First-principles data

PET-MAD-S 1.6 (machine-learned potential) run on orthorhombic Pb₄Rh₆NbTi (space group Cmmm, no. 65) (remark: doubtful: it relaxed to a cell whose proportions differ from the given one's by over 8%) finished: softest optical mode frequency at q = 0 (negative if unstable) = 22.24 cm⁻¹
r²SCAN run on monoclinic GaPd₆Ca₂ (space group C2/m, no. 12), uniaxial [100] strain of +2%, laterally clamped finished: average nearest-neighbor distance = 2.597 Å, shortest Pd–neighbor distance in the first coordination shell = 2.474 Å, first-shell Pd bond distance (max.) = 3.249 Å
r²SCAN run on hexagonal Fe₅Si (space group P-62m, no. 189), biaxially strained by +1% in the (0001) plane (remark: doubtful) finished: ΔE vs. the undeformed cell = 1.885 meV per atom, average in-plane stress (tensile positive) = 2.531 GPa
PBEsol run on hexagonal HgCaGe (space group P6₃mc, no. 186) finished: reflectance at 589 nm = 65.48 %, optical constant n at 589 nm = 4.899, extinction coefficient k at 589 nm = 4.687, optical constant n at 193 nm = 0.893, extinction coefficient k at 193 nm = 1.923
r²SCAN run on cubic Bi₄Hg₃La₃ (space group I-43d, no. 220), keeping the La₃Au₃Bi₄ lattice finished: average nearest-neighbor distance = 3.034 Å, Hg-site bond length averaged over the 8 nearest neighbours = 3.076 Å
PBEsol run on orthorhombic Mg₃P₂O₈ (space group Cmce, no. 64), (001) biaxial strain, ε_∥ = +2%, ε_⊥ = 0 (remark: doubtful) finished: hole effective mass (harmonic mean over directions) = 2.968 m_0
PET-OMat-S (machine-learned potential) run on O3-ScNaO₂ finished: average volume per atom = 12.0 Å^3/atom; vs measured: volume 11.77 Å³/atom (diffraction)
evGW@r2SCAN run on K2TaNbO6 (space group R3m) finished: calculated band-gap energy = 4.12 eV; vs measured: KTa0.5Nb0.5O3 (alloy): band gap 3.6 eV